DFT results

In3Ga4AlP8 (Pm); DFT-PBEsol; absorption edge at α = 10 μm⁻¹ 2.415 eV; power reflection coefficient at 589 nm 35.49 %; n(589 nm) 3.933; imaginary refractive index (589 nm) 0.226; n(193 nm) 1.234; imaginary refractive index (193 nm) 2.613
Pb3SnZn2Te6 (P3m1); PET-OMat-S (machine-learned potential); volume 32.4 Å³ per atom
FeZnPb2O6 (R3), +3% strain along [0001], no Poisson relaxation; PBEsol+DMFT; calculated bandgap energy 0.00 eV
Fe5Si (P-3m1); DFT-PBEsol; volume 10.7 Å³ per atom
SrCu2SiS4 (I-4); evGW0@r2SCAN; calculated bandgap energy 2.41 eV; vs measured: SrCu2SiS4 (trigonal): band gap 3.4 eV
Ba2UCoS6 (Fm-3m); MGGAC; calculated bandgap energy 0.69 eV
Hf2Zr2S7Se (P3m1); MACE-MPA-0+D3(BJ) (machine-learned potential); min. optical phonon freq. at Γ (imag. as negative) 14.19 cm^-1
C28H22O2S4 (P21/c), at 2 GPa; HLE17; calculated bandgap energy 1.20 eV
P (R-3m), at 4 GPa; HSE06+D3; relative change in volume ΔV/V_0 -29.10 %
AlB2-type CrB2 (P6/mmm), +2% (0001) biaxial strain; WC; density of electronic states g(E) within roughly 0.2 eV on either side of the Fermi level 0.860 states/eV per atom; average electron speed at the Fermi level 2.681 10⁵ m/s; spin polarization P close to the Fermi level 60.71 %; largest atomic spin magnetic moment 0.728 μB; vs measured: CrB2 (P6/mmm): ordered moment 0.5 μB (for Cr, in a cycloidal order, by neutron scattering, on a very thin sample)
RbNaSc2S4 (P-6m2); DD-RSH-CAM; calculated bandgap energy 3.34 eV
C14H18Ag2Cl4N2 (C2/m); HSE06+D3; volume 11.5 Å³ per atom
MnB (Cmcm), -1.6% biaxial strain in the (010) plane; DFT-PBEsol; volume 7.9 Å³ per atom; vs measured: unstrained MnB (Pnma): volume 8.59 Å³/atom (300 K, diffraction)
TiSHCl (R3m), +1.6% equibiaxial strain in (0001), other strain components zero; TM; average electron effective mass 1.99 m_0
Sc2TiInO6 (R3); LAK; net spin moment 0.10 Bohr magnetons per atom
Sc2VNiO6 (P2_1/c); DFT (r2SCAN); average of the 6 shortest interatomic distances from the V site 1.932 Å
URh2Ge2 (I4/mmm); hybrid DFT (HSE06); calculated bandgap energy 0.00 eV; vs measured: URh2Ge2 (phase not stated): band gap 0 eV (a metal, no gap)
Ca4Zn2N2AsP (Pm); DFT (r2SCAN); average electron effective mass 0.73 m_0
Mn3Pd3Pt2Ni2 (P4mm); DFT-PBEsol (remark: doubtful); density of electronic states g(E) within roughly 0.2 eV on either side of the Fermi level 1.121 states/eV per atom
Fe5Sn (P4/mmm); r2SCAN+rVV10; formation enthalpy 0.11 eV/atom
Zr2PdSi2 (Immm), at 3 GPa; DFT (r2SCAN); lattice constant a 3.788 Å; cell length b 5.375 Å; unit cell dimension c 8.198 Å; theoretical density 6.865 g/cm^3; average nearest-neighbor distance 2.541 Å; minimum first-shell coordination distance d_min of Pd 2.423 Å
Ba2PdSe (R-3m); M05; calculated min. direct gap 1.685 eV
KRuAlH6 (P312); DFT-PBEsol (remark: without LO-TO splitting); ω_max(Γ) 1928 cm^-1
Ti2PtS4Se2 (Cm); mBEEF (remark: doubtful: it includes the strain energy of another functional's geometry); formation enthalpy -0.96 eV/atom
TlYbBr3 (Pm-3m); WC; v_L (polycrystal) 2.428 km/s; transverse sound velocity v_t of the polycrystalline aggregate 1.269 km/s; Debye temperature derived from elastic moduli 129.5 K
Mg4S2SeTe (P4/mmm); WC (remark: doubtful); hole effective mass (harmonic mean over directions) 0.377 m_0
RbTlSc2Te4 (P-6m2); DFT (r2SCAN); formation enthalpy -1.29 eV/atom
HgMg3STe3 (R3m); MACE-MPA-0 (machine-learned potential); formation enthalpy -0.79 eV/atom
AuNiSn (P-62m); DFT (r2SCAN); density of electronic states g(E) within roughly 0.2 eV on either side of the Fermi level 0.553 states/eV per atom
Hf2InC MAX phase, under uniaxial strain of -2% in the [1-100] direction; DFT (r2SCAN); volume 17.3 Å³ per atom
ordered Zn0.5Cd0.5O2 (P2_1/c); BLYP; formation enthalpy -0.73 eV/atom
SrPtGa2Si (I4mm), at 10 GPa; PET-MAD-S 1.6 (machine-learned potential); volume 17.9 Å³ per atom